Computed values

hexagonal CuBaAs [P6₃/mmc] by r2SCAN meta-GGA -> lattice constant a 4.337 Å, lattice constant c 9.249 Å; vs observed: a = 4.372 Å (X-ray diffraction)
hexagonal Sn₂CoZr₆ [P-62m], Hf on the Zr site (HfZr) (13-fold site), 1 in 18 by MS0 -> density of states within about 0.4 eV of the Fermi level 1.007 states/eV per atom
tetragonal BiSeO [I4/mmm] by r2SCAN meta-GGA -> lattice constant a 3.994 Å, lattice constant c 15.54 Å
cubic InRhRuTi [F-43m] by HSE06 hybrid DFT -> calculated band gap 0.00 eV
tetragonal Ni₂Zr₂Sc [P4/mbm], (100) facet, 10.9 Å film by r2SCAN+rVV10 -> density of states within about 0.2 eV of the Fermi level 0.860 states/eV per atom
orthorhombic CuCo₃NbTa [Amm2], W on the Ta site (WTa), 1 in 6 by PET-OMAD-S (machine-learned potential) -> substitution energy 0.65 eV
monoclinic tantalum triselenide [P2₁/m], Cu on the Ta site (CuTa) (site 2 of 2), 1 in 8 by rVV10 -> substitution energy 3.18 eV
Pb3SnSe4 [I4/mmm], (100) surface, 6.1 Å film by HSE06 hybrid DFT (remark: doubtful: it includes the strain energy of another functional's geometry) -> surface energy 0.10 J/m2
monoclinic Co₄Fe₅Ge [C2/m], (100) facet, 11.5 Å film by r2SCAN meta-GGA -> net moment 2.09 μB/atom
tetragonal Sc₅SiS₄ [I4/m], (110) facet, 5.8 Å film by HSE06 hybrid DFT -> calculated band gap 0.00 eV
epsilon-InAu₃, (001) facet, 20.5 Å film by MACE-MPA-0 (machine-learned potential) -> surface energy 0.49 J/m2
tetragonal Ag₂Pd₉Mo [P4/mmm] by SCAN -> density of states within about 0.4 eV of the Fermi level 0.925 states/eV per atom
Y2ZnAl [P4/mmm], neutral Y-on-Al antisite, 32-atom cell, from the pure elements by r2SCAN meta-GGA -> defect formation energy 2.01 eV
orthorhombic copper germanate [Pmma], Bi on the Ge site (BiGe), 25% Bi by DFT-LDA (remark: not the ground state; doubtful) -> net spin moment of the cell 0.000 μB, largest spin moment on one atom 0.000 μB
hexagonal CdBaOPo [P6₃mc], (11-20) facet, 6.7 Å film by GGA-PBEsol -> electron affinity 2.84 eV
hexagonal SnTi₄N₂O [P-6m2], (11-20) facet, 6.1 Å film by r2SCAN meta-GGA -> calculated band gap 0.00 eV